AuCuSb (P4/nmm) was studied in MACE-MPA-0 (machine-learned potential) (remark: doubtful: it relaxed to a cell whose proportions differ from the given one's by over 8%), where its elastic constant C44 equals 18.30 GPa.

Within DFT (PBE), Na3As (P63/mmc, #194) is found to have an elastic constant C44 of 9.83 GPa, a Poisson's ratio (Hill average) of 0.252, a longitudinal speed of sound in a polycrystal of 4.156 km/s, a transverse speed of sound in a polycrystal of 2.393 km/s and an elastic Debye temperature of 269.1 K.

In experiments on InN (P63mc), the Vickers hardness is 11.2 GPa and the Debye temperature is 674 K (300 K). In experiments on InN (P63mc), the C44 is 55 GPa (film, grazing-incidence inelastic x-ray scattering). Within DFT (r2SCAN), wurtzite InN (P63mc, #186) is found to have an elastic constant C44 of 50.69 GPa, a Poisson's ratio (Hill average) of 0.322, a Vickers hardness (empirical estimate) of 8.554 GPa, a longitudinal speed of sound in a polycrystal of 5.603 km/s, a transverse speed of sound in a polycrystal of 2.873 km/s and an elastic Debye temperature of 383.6 K.

Within SevenNet-l3i5 (machine-learned potential), Cu3Co3VNb (P-4m2, #115) is found to have an elastic constant C44 of 49.30 GPa.

In4P2AsSb (P-42m, #111) was studied in MACE-MPA-0+D3(BJ) (machine-learned potential), where its elastic constant C44 equals 31.18 GPa, its Poisson's ratio (Hill average) equals 0.338, its Vickers hardness (empirical estimate) equals 3.272 GPa, its longitudinal speed of sound in a polycrystal equals 4.128 km/s, its transverse speed of sound in a polycrystal equals 2.041 km/s and its elastic Debye temperature equals 222.9 K.

InSc4N5 (R-3m, #166) was studied in MACE-MPA-0 (machine-learned potential), where its elastic constant C44 equals 110.0 GPa.

Within AM05, B2 AuLu (Pm-3m, #221) (in the unit cell of YAu) is found to have an elastic constant C44 of 45.30 GPa, a Poisson's ratio (Hill average) of 0.301, a longitudinal speed of sound in a polycrystal of 3.240 km/s, a transverse speed of sound in a polycrystal of 1.730 km/s and an elastic Debye temperature of 204.5 K.

Sn2AuAg (P-3m1, #164) was studied in PET-OMat-S (machine-learned potential), where its elastic constant C44 equals 18.86 GPa, its Poisson's ratio (Hill average) equals 0.397, its longitudinal speed of sound in a polycrystal equals 2.964 km/s, its transverse speed of sound in a polycrystal equals 1.223 km/s and its elastic Debye temperature equals 142.6 K.

Within SevenNet-l3i5 (machine-learned potential), HfTiNbN3 (P3m1) is found to have an elastic constant C44 of 135.6 GPa, a Poisson's ratio (Hill average) of 0.318, a longitudinal speed of sound in a polycrystal of 6.362 km/s, a transverse speed of sound in a polycrystal of 3.287 km/s and an elastic Debye temperature of 494.3 K.

Li3Ge (Fm-3m, #225) (in the unit cell of Li3Pb) was studied in DFT (PBE), where its elastic constant C44 equals 23.45 GPa and its Poisson's ratio (Hill average) equals 0.120.

In the lab, Cu (Fm-3m) shows a C44 of 75.39 GPa (single crystal, 300 K), a Poisson's ratio of 0.34 (polycrystal, 295 K), a longitudinal speed of sound of 4700 m/s (mean value), a transverse speed of sound of 2325 m/s (293 K) and a Debye temperature of 345 K (approximate). Within DFT (PBEsol), fcc Cu is found to have an elastic constant C44 of 92.12 GPa, a Poisson's ratio (Hill average) of 0.341, a longitudinal speed of sound in a polycrystal of 5.122 km/s, a transverse speed of sound in a polycrystal of 2.515 km/s and an elastic Debye temperature of 374.2 K.

MnSrF4 (I4/mcm, #140) was studied in CHGNet 0.3.0 (machine-learned potential) (remark: doubtful: the cell is unstable against strain in DFT), where its elastic constant C44 equals 4.92 GPa and its Poisson's ratio (Hill average) equals 0.399.

LuIn2GaO6 (R3) was studied in DFT (PBE), where its elastic constant C44 equals 57.78 GPa, its Poisson's ratio (Hill average) equals 0.324, its longitudinal speed of sound in a polycrystal equals 5.571 km/s, its transverse speed of sound in a polycrystal equals 2.843 km/s and its elastic Debye temperature equals 408.0 K.

TiNbSr2O6 (P4/mmm, #123) was studied in SevenNet-l3i5 (machine-learned potential), where its elastic constant C44 equals 67.26 GPa.

Cu3NiRu2 (P-3m1, #164) was studied in MACE-MPA-0 (machine-learned potential), where its elastic constant C44 equals 63.05 GPa, its Poisson's ratio (Hill average) equals 0.334, its longitudinal speed of sound in a polycrystal equals 5.327 km/s, its transverse speed of sound in a polycrystal equals 2.659 km/s and its elastic Debye temperature equals 381.6 K.

Within PET-MAD-S 1.6 (machine-learned potential), HgCd4Te5 (P3m1, #156) is found to have an elastic constant C44 of 11.11 GPa, a Poisson's ratio (Hill average) of 0.343, a longitudinal speed of sound in a polycrystal of 3.045 km/s, a transverse speed of sound in a polycrystal of 1.489 km/s and an elastic Debye temperature of 151.8 K.

Within MACE-MPA-0+D3(BJ) (machine-learned potential), AlGaNP (P3m1, #156) is found to have an elastic constant C44 of 36.28 GPa, a Poisson's ratio (Hill average) of 0.308, a Vickers hardness (empirical estimate) of 6.182 GPa, a longitudinal speed of sound in a polycrystal of 6.197 km/s, a transverse speed of sound in a polycrystal of 3.263 km/s and an elastic Debye temperature of 437.6 K.

Within MACE-MPA-0 (machine-learned potential), MgHgS2 (P3m1, #156) is found to have an elastic constant C44 of 11.64 GPa.

GeSi4C5 (I-4, #82) was studied in PET-MAD-S 1.6 (machine-learned potential), where its elastic constant C44 equals 223.8 GPa, its Poisson's ratio (Hill average) equals 0.167, its Vickers hardness (empirical estimate) equals 25.80 GPa, its longitudinal speed of sound in a polycrystal equals 10.58 km/s, its transverse speed of sound in a polycrystal equals 6.689 km/s and its elastic Debye temperature equals 995.7 K.

Within PET-OMAD-S (machine-learned potential), MgSiAs2 (P3m1, #156) is found to have an elastic constant C44 of 21.84 GPa, a Poisson's ratio (Hill average) of 0.351, a longitudinal speed of sound in a polycrystal of 4.578 km/s, a transverse speed of sound in a polycrystal of 2.194 km/s and an elastic Debye temperature of 255.0 K.

Within MACE-MPA-0 (machine-learned potential), CuZnSn2O6 (R3) is found to have an elastic constant C44 of 43.31 GPa, a Poisson's ratio (Hill average) of 0.371, a longitudinal speed of sound in a polycrystal of 5.962 km/s, a transverse speed of sound in a polycrystal of 2.702 km/s and an elastic Debye temperature of 400.1 K.

Within MACE-MPA-0+D3(BJ) (machine-learned potential), Hg2K2PSb (P-6m2, #187) is found to have an elastic constant C44 of 13.85 GPa.

TiSiC2 (P63mc, #186) was studied in PET-MAD-S 1.6 (machine-learned potential), where its elastic constant C44 equals 71.83 GPa, its Poisson's ratio (Hill average) equals 0.258, its longitudinal speed of sound in a polycrystal equals 9.408 km/s, its transverse speed of sound in a polycrystal equals 5.372 km/s and its elastic Debye temperature equals 783.0 K.

Within PET-OMat-S (machine-learned potential), PtTiSi4 (R-3m, #166) is found to have an elastic constant C44 of 61.66 GPa.